| Compound | Symmetry | Case | Theory | Cell volume per atom [Å3/atom] | lab value |
|---|---|---|---|---|---|
| Rh2ZnNiBi8 | #139 | - | DFT-r2SCAN | 25.5 | - |
| Lu4Sn3PbO14 | #166 | - | DFT-PBEsol | 12.7 | - |
| CdZn7S7Se | P3m1 | - | DFT-r2SCAN | 20.6 | - |
| VCu2 | #71 | - | DFT-r2SCAN | 12.0 | - |
| AgAlSe2 | #38 | - | DFT-PBEsol | 24.6 | AgAlSe2 (I-42d): volume 23.83 Å³/atom (diffraction) |
| MgZn5S4Te2 | #146 | - | PBEsol+D3(BJ) | 21.8 | - |
| ordered Cu3VS2Te0.5Se1.5 | #8 | (001) plane strained biaxially by +1% | DFT-r2SCAN | 21.3 | - |
| Na2IrF6 | #162 | under 10 GPa | DFT-PBEsol | 11.6 | - |
| body-centered cubic SF6 | - | under 8 GPa | PET-OMAD-S+D3(BJ) (machine-learned potential) | 11.0 | SF6 (C2/m) at ambient pressure: volume 12.64 Å³/atom (diffraction) |
| Sr2CoB2O6 | #12 | (001) plane strained biaxially by +3% | PET-OMat-S (machine-learned potential) | 12.2 | - |
| PtAg2CuAl4 | #156 | - | DFT-r2SCAN | 15.8 | - |
| Mg3InN3 | #194 | - | optB88-vdW | 15.1 | - |
| YRu3AlSn | #194 | - | optPBE-vdW | 18.6 | - |
| In8AsPS4 | #38 | - | DFT-PBEsol | 24.6 | - |
| Ge6Si5C5 | #8 | under 6 GPa | DFT-r2SCAN | 14.0 | - |
| PtRhNi | #156 | - | SevenNet-0 (machine-learned potential) | 13.8 | - |
| RuGe | #12 | - | DFT-HSE06 | 15.0 | - |
| CrI3 | #221 | - | PET-OMat-S (machine-learned potential) | 33.2 | - |
| ordered Cd0.5Zn0.5S | #115 | (110) plane strained biaxially by -1.6% | Stillinger-Weber (force field) | 21.8 | - |
| β-Ga2O3 | #12 | - | SevenNet-0 (machine-learned potential) | 11.0 | volume 10.44 Å³/atom (273 K, diffraction) |
| TaRhCu4 | #216 | - | DFT-PBEsol | 12.4 | - |
| CaCu2O2 | #141 | - | DFT-HSE06 | 13.4 | - |
| TaTi3Si4C8 | R3m | at 2 GPa | PET-OMAD-S (machine-learned potential) | 11.7 | - |
| Ge2S3H2 | #148 | under 3 GPa | MACE-MPA-0+D3(BJ) (machine-learned potential) | 17.3 | - |
| Cu3AsTe4 | #31 | (001) plane strained biaxially by +0.75% | DFT-r2SCAN | 26.7 | - |
| ordered In0.25Ga0.375Al0.375P | #156 | - | DFT-r2SCAN | 21.6 | - |
| Sc6Bi2SbTe3 | #12 | (001) plane strained biaxially by -4.5% | r²SCAN+SOC | 24.9 | - |
| fluorite-type NiSi2 | - | (001) plane strained biaxially by +1.5% | SevenNet-l3i5 (machine-learned potential) | 13.5 | unstrained NiSi2 (Fm-3m): volume 13.17 Å³/atom (diffraction) |
| Ir3Ga | #225 | - | DFT-PBEsol | 14.4 | - |
| MgIrRhAl | F-43m | +2% biaxial strain in the (001) plane | DFT-PBEsol | 14.1 | - |
| A15 Mo3Si | - | -4.5% [001] uniaxial strain | PET-OMAD-S (machine-learned potential) | 14.0 | unstrained Mo3Si (Pm-3n): volume 14.64 Å³/atom (diffraction) |
| Ti3Ga2 | P4/mbm | - | PET-OMAD-S (machine-learned potential) | 16.0 | - |